Formula	Symmetry	Case	Theory	Average volume per atom [A^3/atom]	measured
InAgCs2Cl6 double perovskite	-	+1% uniaxial strain along [111]	MACE-MPA-0+D3(BJ) (machine-learned potential)	29.4	unstrained InAgCs2Cl6 (Fm-3m): volume = 28.68 Å³/atom (213 K, diffraction)
LiGaO2	Cmmm	-	SevenNet-l3i5 (machine-learned potential)	11.6	LiGaO2 (Pna21): volume = 10.75 Å³/atom (diffraction)
ordered ZnS0.5Se0.5	R3m	at 3 GPa	DFT-PBE	20.9	-
ordered In0.5Ga0.5P0.5Sb0.5	Pmm2	-	DFT (LDA)	26.1	-
ZrSrO3	P4mm	-	DFT-PBEsol	14.1	ZrSrO3 (Pnma): volume = 13.79 Å³/atom (diffraction)
CuCr2Se4	Fd-3m	-	WC	19.7	volume = 19.72 Å³/atom (293 K, diffraction)
Au2NiAg	F-43m	-	DFT-PBE	16.3	-
CuAgYBaO5	P4mm	-0.5% biaxial strain in the (001) plane	DFT-PBE	13.9	-
In2GaAlP4	Cm	-	PET-MAD-S 1.6 (machine-learned potential)	22.9	-
ordered W0.5Mo0.5O2	P-6m2	-1% biaxial strain in the (0001) plane	PBE+D3(BJ)	11.3	-
MnCuCs3O4	Cmcm	-	PBE+U	22.0	-
NiPdPt2Si4	Pm	-	PET-OMat-S (machine-learned potential)	14.5	-
MnP-type PdSi	Pnma	-	AM05	14.5	volume = 14.51 Å³/atom (diffraction)
wurtzite BP	P63mc	-	DFT (LDA)	11.6	BP (F-43m): volume = 11.77 Å³/atom (diffraction)
Cu2Pt	P-3m1	+1% biaxial strain in the (0001) plane	revPBE	13.9	-
PtPb3S8	R-3m	-	PET-MAD-S 1.6 (machine-learned potential)	25.2	-
Ni3PtRu3Fe	P-4m2	-	DFT-PBEsol	12.2	-
KMn3F7	Imma	-	PBE+U	14.7	-
SnMgO2	P21/m	+1% uniaxial strain along [010]	MACE-MPA-0 (machine-learned potential)	16.7	-
anatase (TiO2)	-	-2% uniaxial strain along [001]	DFT (LDA)	11.0	unstrained TiO2 (I41/amd): volume = 11.35 Å³/atom (298 K, diffraction)
TiWO4	Cmmm	+1% biaxial strain in the (010) plane	DFT-PBE	11.2	-
GePb4	R-3m	-	DFT-PBEsol	37.3	-
ordered Cd0.5Zn0.5Se0.5Te0.5	R3m	+1.2% biaxial strain in the (10-10) plane	DFT-PBE	30.4	-
Sn4As	I4/mmm	-	DFT-PBE	26.3	-
α-Zr	P63/mmc	-1.5% biaxial strain in the (10-10) plane	PET-OMat-S (machine-learned potential)	23.1	unstrained Zr (P63/mmc): volume = 23.28 Å³/atom (diffraction)
ordered Hf0.5Zr0.5O2	P-4m2	-	SevenNet-l3i5 (machine-learned potential)	11.5	-
Cs3Cr5O9	P31m	-	PBE+U	26.6	-
Si8C7Ge	Pm	-2.4% uniaxial strain along [001]	DFT-PBE	11.4	-
CuSrBaO3	Imm2	-2% biaxial strain in the (001) plane	SevenNet-0+D3(BJ) (machine-learned potential)	15.5	-
ordered Cd0.75Zn0.25Se	Cm	+2% biaxial strain in the (010) plane	DFT-PBEsol	27.2	-
CdI2-type PdTe2	-	at 6 GPa	DFT-PBE	23.6	PdTe2 (P-3m1) at ambient pressure: volume = 23.90 Å³/atom (113 K, diffraction)
GaLaO3	Imma	-	DFT-PBEsol	11.7	GaLaO3 (Pnma): volume = 11.78 Å³/atom (diffraction)